crystal, space group, case, functional, remark, result, observed
FeMnNi3Pd3, No. 99, -, MACE-MPA-0 (machine-learned potential), -, bulk elastic modulus 164 GPa, -
InGaSeTe, Ima2, +1% biaxial strain in the (001) plane, PBEsol, -, lattice parameter along the a axis 6.517 angstrom; unit-cell edge length b 8.218 angstrom; c lattice constant 8.051 angstrom; mass per unit volume 6.025 g/cc; average distance from each atom to its closest neighbor 2.702 angstrom; shortest Ga–X distance (X in the first shell) 2.448 angstrom, -
Co4GeSi3, No. 146, external pressure of 4.5 GPa, PET-OMAD-S (machine-learned potential), -, min. optical phonon freq. at Γ (imag. as negative) 183.0 1/cm, -
Cr2InMo4O17, No. 164, -, r2SCAN, -, largest atomic spin magnetic moment 1.800 Bohr magnetons, -
InN6Sc5, No. 12, under biaxial strain of +0.8% in the (001) plane, PBE, -, direction-averaged hole mass mh (harmonic mean) 0.524 m0; E_strain 1.646 meV per atom; average in-plane stress (tensile positive) 2.932 GPa, -
AlB2-type B2Zr, No. 191, +1.2% axial strain in the [11-20] direction, PBE, -, volume 10.4 A^3/atom, unstrained B2Zr (P6/mmm): volume = 10.18 Å³/atom (diffraction)
AlFe, No. 221, "+2% strain along the [001] axis, no transverse cell relaxation", RPBE, -, density of states N(E) averaged over approximately EF ± 0.2 eV 1.187 states/eV per atom; average vF 2.817 10⁵ m/s; spin polarization around the Fermi energy -79.03 %; largest atomic spin magnetic moment 0.787 Bohr magnetons; E_strain 3.431 meV per atom; uniaxial stress (tension positive) 4.249 GPa, unstrained AlFe (Pm-3m): ordered moment = 0 μB (for Fe)
Ge5N8Si, No. 9, -, PBE, doubtful, direction-averaged hole mass mh (harmonic mean) 1.535 m0, -
Cd2STe, No. 59, -, PBEsol, -, density of states N(E) averaged over approximately EF ± 0.2 eV 0.199 states/eV per atom, -
AlGa5N6, No. 156, -, PBE, -, computed bandgap 1.80 eV, -
Ga4TeSe3, P3m1, -, PET-OMat-S+D3(BJ) (machine-learned potential), -, bulk elastic modulus 30 GPa, -
BaCaGa4O8, No. 44, under biaxial strain of -1% in the (001) plane, HSE06@PBE, -, computed Eg^dir 4.905 eV, -
Pt6TiSi2, P-6, "-3% biaxial strain in the (0001) plane, other dimensions held", rSCAN, -, density of states N(E) averaged over approximately EF ± 0.2 eV 0.199 states/eV per atom; E_strain 47.05 meV per atom; average in-plane stress (tensile positive) -18.02 GPa, -
AlIn3O6, No. 146, under biaxial strain of -3.6% in the (0001) plane, HSE06@PBE, -, computed Eg^dir 3.653 eV, -
orthorhombic Ba2In2O5, -, -, LDA, -, computed bandgap 0.92 eV, "optical gap = 2.94 eV (at an unstated temperature, by diffuse reflectance spectroscopy, on a polycrystal)"
Ru2Si2SrTa, No. 99, -, MACE-MPA-0 (machine-learned potential), -, volume 19.8 A^3/atom, -
Pb4HfZrSn2O12, Amm2, -, PBE, -, computed bandgap 2.30 eV, -
L11 NiCu, R-3m, at 6 GPa, PBEsol, -, lattice parameter along the a axis 2.448 angstrom; c lattice constant 12.08 angstrom; mass per unit volume 9.717 g/cc; average distance from each atom to its closest neighbor 2.448 angstrom; shortest Cu–X distance (X in the first shell) 2.448 angstrom; maximum first-shell Cu–neighbour separation r_max 2.459 angstrom, -
BaO6PbTi2, No. 107, -, PBE, -, mass per unit volume 6.258 g/cc; average distance from each atom to its closest neighbor 2.025 angstrom; lattice parameter along the a axis 5.501 angstrom; c lattice constant 9.405 angstrom; mean bond length between the Ba site and its 4 nearest neighbours 2.773 angstrom, -
hcp Ag, -, under biaxial strain of -1.2% in the (10-10) plane, SCC-DFTB (tight binding), -, min. optical phonon freq. at Γ (imag. as negative) 38.99 1/cm, -
rutile-type O2Si, -, -, WC, doubtful: it includes the strain energy of another functional's geometry, formation enthalpy -2.77 eV per atom, "formation enthalpy = -874.4 kJ/mol, or -3.0207 eV/atom (stishovite, 298 K)"
GeN2Zn, No. 14, -, PBE, -, relative energy E_rel (reference: Pna21 structure) 68.36 meV per atom, -
Au2Sc, No. 139, -, PBEsol, -, volume 17.8 A^3/atom, -
CdMgO4Zn2, No. 46, -, SevenNet-0 (machine-learned potential), -, volume 14.1 A^3/atom, -
AsIn4Sb3, No. 215, -, PET-OMat-S (machine-learned potential), -, volume 34.7 A^3/atom, -
GaMg2P4V, No. 82, under biaxial strain of +1% in the (100) plane, HSE06, -, computed bandgap 0.72 eV, -
GaN2Sc, No. 166, under biaxial strain of +0.5% in the (10-10) plane, r2SCAN, -, volume 10.5 A^3/atom, -
N5Sc4Y, No. 166, under biaxial strain of +1.6% in the (10-10) plane, PBEsol, -, E_strain 7.946 meV per atom; average in-plane stress (tensile positive) 6.880 GPa, -
In2O3, No. 62, -, r2SCAN, -, computed Eg^dir 0.904 eV, "In2O3 (bixbyite, Ia-3): band gap = 2.9 eV"
AuNaTe, No. 194, "+1% strain along the [0001] axis, no transverse cell relaxation", vdW-DF, without LO-TO splitting, highest optical phonon frequency at Γ 162 1/cm, -
RhZr, No. 221, -, LDA, without LO-TO splitting, highest optical phonon frequency at Γ 171 1/cm, -
LaNiSnH2, P63/mmc, -, PBE, -, density of states N(E) averaged over approximately EF ± 0.2 eV 0.380 states/eV per atom, -